DFT results

PtSeTe (P3m1), Bi-for-Se substitution (Bi_Se), 1 in 9; MS2 (remark: doubtful: it includes the strain energy of another functional's geometry); substitution energy 0.2 eV
H4NbTi (R-3m), neutral Nb-on-Ti antisite defect (Nb_Ti), 24-atom cell, from the pure elements; SevenNet-0 (machine-learned potential); formation energy 0.8 eV
CsCl-type RbBr (Pm-3m); r2SCAN; volume 35 Å³ per atom; vs experiment: RbBr (Fm-3m): volume 40.65 Å³/atom (diffraction)
Ge7Pb (P3m1), neutral Pb-site vacancy (V_Pb), 32-atom cell; PBEsol; density of states within about 0.4 eV of the Fermi level 0.263 states/eV per atom
GeInO7ScSi (P1); MACE-MPA-0 (machine-learned potential); volume 13 Å³ per atom
3R-S2W, two-dimensional crystal, 3 layers; MACE-MPA-0+D3(BJ) (machine-learned potential); cleavage energy 0.5 J/m²
Al5Ga3P8 (P3m1), Si-for-P substitution (Si_P) (next to 2 Al and 2 Ga), 1 in 16; HSE03 (remark: doubtful); net spin moment of the cell 0.000 μB; largest spin moment on one atom 0.000 μB
SnPbSi10Ge12 (P1), neutral Si vacancy (site 6 of 10), 24-atom cell, from the pure elements; PBE; formation energy 2.1 eV
MoS3SeW (Cm), two-dimensional crystal, 2 layers; r2SCAN; hole mass (harmonic mean over directions) 1.023 m_e
Ga3InSe2Te2 (P3m1), Si-for-In substitution (Si_In), 1 in 4; r2SCAN+rVV10; computed widest gap near the Fermi level 0.592 eV; computed gap between filled and empty levels 0.000 eV
CrO12ReW2 (I4/mmm); PET-OMat-S (machine-learned potential); highest zone-centre vibration of the computed cell 972.6 cm⁻¹
GeHfO4 (Cmmm); MACE-MPA-0+D3(BJ) (machine-learned potential); lowest optical phonon at the zone centre (negative if imaginary) 121.2 cm⁻¹